First-principles data

- AuYSi (P6_3/mmc), in the YCuSi lattice: OFR2 density of states within about 0.2 eV of the Fermi energy 0.402 states/eV per atom
- GaCu2AuLu4 (R-3m), in the Sc4AuCu2Ga lattice: DFT-PBEsol bulk modulus K 143 GPa
- Pd2LiSb (Fm-3m), in the YPd2Sb lattice: DFT-PBEsol bulk modulus K 34 GPa
- Cd2RbKSb2Cl12 (C2): DFT-PBEsol (remark: doubtful) electron effective mass 1.05 m₀
- Nb2Pd2GeSi (Pmc21): DFT-PBEsol E_f -0.67 eV/atom
- Ru2Pu (P6_3/mmc): MACE-MPA-0 (machine-learned potential) cell volume per atom 17.7 Å^3/atom; vs measured: Ru2Pu (Fd-3m): volume 17.38 Å³/atom (diffraction)
- Pd2CeCaAs2 (P-3m1): PBEsol+SOC (remark: doubtful: the average over energy may be far from the value at the Fermi level itself, and can even change the other way) density of states within about 0.2 eV of the Fermi energy 1.857 states/eV per atom
- ZnPt4Zr2Mg (R3m), ordered R3m structure with 25% unlike-atom pairs: DFT-r2SCAN E_f -0.91 eV/atom
- SnNiRu2Si2 (P4/mmm): DFT-r2SCAN calculated density 8.970 g cm⁻³, average nearest-neighbor distance 2.538 Å, length of lattice vector a 2.971 Å, lattice parameter c 9.140 Å, average of the 8 shortest interatomic distances from the Sn site 2.872 Å
- Cs4IrS4 (C2/m), -1.5% uniaxial strain along [100]: DFT-HSE06 (remark: not the ground state) longest Cs bond length in the first coordination shell 4.053 Å, mean transverse strain ε_trans 0.738 %
- SnCo2Fe2 (R-3m): DFT (LDA) cell volume per atom 12.0 Å^3/atom
- Sc4BiSe3 (Pmmm): MACE-MPA-0 (machine-learned potential) bulk modulus K 67 GPa
- CdCaPH (R-3m), in the CaZnPH lattice: DFT-PBEsol G_Hill 46.35 GPa, Young's modulus E in the Hill approximation 118.8 GPa, second-order elastic constant C11 172.5 GPa, second-order elastic constant C12 82.57 GPa, second-order elastic constant C13 57.77 GPa
- Au2CuGa (P4/mmm), on the lattice of Pt2CuGa: DFT-r2SCAN average nearest-neighbor distance 2.661 Å, average of the 12 shortest interatomic distances from the Au site 2.709 Å
- PtCoRhTa (Pmmm): r²SCAN-L magnetic moment 0.21 μ_B/atom
- SrPbSTe (R3m): WC electron effective mass 0.20 m₀
- WAu4 (I4/m), +2% uniaxial strain along [100]: DFT-PBEsol (remark: doubtful: the average over energy may be far from the value at the Fermi level itself, and can even change the other way) density of states within about 0.2 eV of the Fermi energy 0.972 states/eV per atom
- Sr2Ra2SiGe (P-4m2): DFT-r2SCAN cell volume per atom 42.5 Å^3/atom
- Na2MnTeO6 (R3), spins ferromagnetic: DFT-r2SCAN cell volume per atom 11.9 Å^3/atom
- MgSiO3 (P2_1/c), +3% (100) biaxial strain, out-of-plane dimension fixed: DFT-r2SCAN theoretical Eg^dir 5.480 eV; vs measured: unstrained MgSiO3 (enstatite, Pbca): band gap 8.8 eV (300 K, normal-incidence specular reflectance)
- VMg2O3 (Immm): TPSS magnetic moment 0.00 μ_B/atom
- ZnSnS2 (P3m1): r²SCAN+D3(BJ) G_Hill 19.98 GPa, Young's modulus E in the Hill approximation 49.81 GPa, second-order elastic constant C11 89.86 GPa, second-order elastic constant C12 35.72 GPa, second-order elastic constant C13 9.91 GPa
- CrF6 (R-3), +1.5% (11-20) biaxial strain, out-of-plane dimension fixed: r²SCAN+rVV10 E(ε) − E(0) -0.286 meV per atom, mean in-plane stress σ∥ (positive = tensile) 0.639 GPa
- Pd2S3 (R-3m): optB88-vdW (remark: without LO-TO splitting) highest Γ-point phonon frequency 293 cm^-1
- SnAu2Sb (P4/mmm): PET-OMAD-S (machine-learned potential) energy relative to the R-3m ordering -5.210 meV per atom
- Cd2Hg3ZnS6 (P3m1): DFT-HSE06 electron effective mass 0.12 m₀
- SnPt7 (Fm-3m): PET-OMat-S (machine-learned potential) E_f -0.19 eV/atom
- SnTeS4 (P2/m): PET-OMAD-S+D3(BJ) (machine-learned potential) bulk modulus K 39 GPa
- In12C2P3N (P1): DFT-r2SCAN longest N bond length in the first coordination shell 2.527 Å
- GeSnS2Te2 (P-3m1): r²SCAN+D3(BJ) density of states within about 0.2 eV of the Fermi energy 0.337 states/eV per atom
- K2SI3Br3 (Fmm2): mTASK electron effective mass 0.37 m₀
- TiTa3Be8 (Fmmm): HISS cell volume per atom 11.2 Å^3/atom